{"compound": "hexagonal BaTiS₃", "space_group": "P6₃/mmc", "system": "+0.5% [11̄00] uniaxial strain", "method": "GGA-PBE", "unit cell dimension a [angstrom]": 6.831, "lattice parameter c [angstrom]": 5.842, "mass density [g cm⁻³]": 3.972, "mean NN distance [angstrom]": 2.628, "shortest S–neighbor distance in the first coordination shell [angstrom]": 2.435, "longest center-to-vertex distance in the S coordination polyhedron [angstrom]": 2.438, "experiment": "unstrained BaTiS3 (P63/mmc): a = 6.756, c = 5.798 Å (diffraction)"}
{"compound": "Mg₂ScV", "space_group": "Pmmm", "system": "ISPIN = 1", "method": "GGA-PBE", "density of states within about 0.4 eV of the Fermi energy [states/eV per atom]": 1.432, "energy relative to the ferromagnetically initialized configuration [meV per V atom]": 389.2}
{"compound": "Al8P7As", "space_group": "Pmm2", "method": "GGA-PBEsol", "hole conductivity effective mass (directional harmonic mean) [m_e]": 0.331}
{"compound": "CaIn2Sn", "space_group": "P4/mmm", "method": "GGA-PBEsol", "remark": "doubtful", "mean carrier speed at the Fermi energy [10⁵ m/s]": 7.276}
{"compound": "InTaO4", "space_group": "Cmmm", "system": "on the lattice of InVO4", "method": "GGA-PBEsol", "hole conductivity effective mass (directional harmonic mean) [m_e]": 1.704}
{"compound": "InGaN2", "space_group": "P3m1", "method": "HSE06@PBE", "theoretical direct band gap [eV]": 1.346, "experiment": "In0.5Ga0.5N (alloy, wurtzite, P63mc): band gap = 1.75 eV (film, 295 K, optical absorption)"}
{"compound": "AgAl", "space_group": "P6̄m2", "system": "(0001)-plane biaxial strain: +1%", "method": "SevenNet-0 (machine-learned potential)", "strain energy per atom [meV atom⁻¹]": 0.973, "average in-plane stress (tensile positive) [GPa]": 0.908}
{"compound": "simple cubic Si", "system": "+2% biaxial strain parallel to (111), zero out-of-plane strain", "method": "GGA-PBEsol", "density of states within about 0.2 eV of the Fermi energy [states/eV per atom]": 0.448, "mean carrier speed at the Fermi energy [10⁵ m/s]": 12.90, "strain energy per atom [meV atom⁻¹]": 9.214, "average in-plane stress (tensile positive) [GPa]": 4.429}